Calculated properties

compound & space group & case & theory & remark & result & lab value \\
\hline
V & Im$\bar{3}$m, #229 & uniaxial strain ∥ [111]: +0.75% & BLYP & - & ρλ along the c-axis 3.489 10⁻¹⁶ Ω m²; elastic strain energy 0.034 meV per atom; applied uniaxial stress (σ > 0 for tension) 0.222 GPa & - \\
InGaAlN3 & Cm & - & HSE06 & doubtful & directional harmonic mean hole mass ⟨1/m$_{h}$*⟩⁻¹ 0.507 m_e & - \\
CrB-type TaB & - & - & r²SCAN & - & polycrystalline shear wave velocity 4.011 km s⁻¹; Θ$_{D}$ (elastic) 588.1 K & - \\
La2AgZn3 & Cm & - & SG4 & - & calculated energy band gap 0.00 eV & - \\
Ba$_{2}$H$_{3}$Br & P$\bar{3}$m1, #164 & - & r²SCAN & without LO-TO splitting & ω$_{max}$(Γ) 901 cm⁻¹ & - \\
ScAgMgTe$_{3}$ & Cm, #8 & - & HSE03 & - & calculated direct band gap 2.080 eV; directional harmonic mean hole mass ⟨1/m$_{h}$*⟩⁻¹ 0.885 m_e; VRH shear modulus G 8.94 GPa; Hill-averaged Young's modulus 24.85 GPa; Hill-averaged Poisson ratio 0.390; polycrystalline longitudinal sound velocity 3.307 km s⁻¹ & - \\
Ge3P4 & Fd-3m & - & LDA (VWN) & - & calculated energy band gap 0.00 eV & - \\
GaZn$_{2}$AuLa & I4mm, #107 & - & HSE06 & doubtful: it includes the strain energy of another functional's geometry & ΔH$_{f}$ -0.58 eV/atom & - \\
thortveitite-type Sc$_{2}$Si$_{2}$O$_{7}$ & - & uniaxial strain ∥ [001]: +1% & r2SCAN+D3(BJ)-ATM & - & elastic strain energy 0.634 meV per atom; applied uniaxial stress (σ > 0 for tension) 1.790 GPa & - \\
Zn$_{4}$HgTeS$_{4}$ & P1, #1 & - & GGA-PBEsol & - & highest zone-center phonon frequency of the computed cell 317.7 cm⁻¹; mixing energy relative to HgZn$_{4}$S$_{5}$ and HgZn$_{4}$Te$_{5}$ in the I$\bar{4}$ structure 22.11 meV per atom; directional harmonic mean hole mass ⟨1/m$_{h}$*⟩⁻¹ 0.288 m_e & - \\
Al$_{3}$Cu$_{3}$Ir$_{2}$ & P$\bar{6}$2m, #189 & - & HSE06 & - & N(E) within ~0.2 eV of E$_{F}$ 0.209 states/eV per atom & - \\
Pd$_{5}$Ta & Cmmm, #65 & +1.6% (010) biaxial strain & HSE06 & - & calculated energy band gap 0.00 eV & - \\
TaN & P63/mmc & - & MACE-MPA-0 (machine-learned potential) & - & volume per atom 10.9 Å³/atom & volume = 9.89 Å³/atom (diffraction) \\
Al3N2P & Imm2 & - & r²SCAN & doubtful: the gap is so narrow that the bands may be crossed or inverted & calculated direct band gap 0.048 eV & - \\
Al$_{3}$InAs$_{2}$Sb$_{2}$ & R3m, #160 & 3 GPa & PBEsol+SOC & - & calculated energy band gap 0.35 eV & - \\
Pb$_{2}$AcLiSe$_{4}$ & I4/mmm, #139 & - & GGA-PBEsol & - & m$_{e}$* 0.12 m_e & - \\
Pb$_{2}$CdMgN$_{4}$ & I$\bar{4}$, #82 & - & HSE06 & - & ΔH$_{f}$ 0.45 eV/atom & - \\
NaCsS & R$\bar{3}$m, #166 & - & PET-OMAD-S (machine-learned potential) & without LO-TO splitting & ω$_{max}$(Γ) 224 cm⁻¹ & - \\
Rh$_{2}$Zn$_{7}$ & P$\bar{3}$1m, #162 & - & GGA-PBEsol & - & bulk modulus B 127 GPa & - \\
Al$_{4}$Zr$_{3}$Hf & Cm, #8 & - & SG4 & - & volume per atom 19.1 Å³/atom & - \\
Rb$_{2}$TeO$_{4}$ & I$\bar{4}$2m, #121 & - & SCAN+rVV10 & doubtful & directional harmonic mean hole mass ⟨1/m$_{h}$*⟩⁻¹ 8.464 m_e & - \\
Nb$_{3}$Ge$_{5}$As & C2, #5 & - & HSE06 & - & calculated energy band gap 0.00 eV & - \\
MnPdLaGe$_{2}$ & I$\bar{4}$m2, #119 & - & r²SCAN & - & frequency of the lowest Γ-point optical mode (negative values denote imaginary frequencies) 72.92 cm⁻¹ & - \\
Ag$_{4}$ICl$_{3}$ & Pm$\bar{3}$m, #221 & - & LDA & - & polycrystalline shear wave velocity 1.352 km s⁻¹; Θ$_{D}$ (elastic) 165.1 K & - \\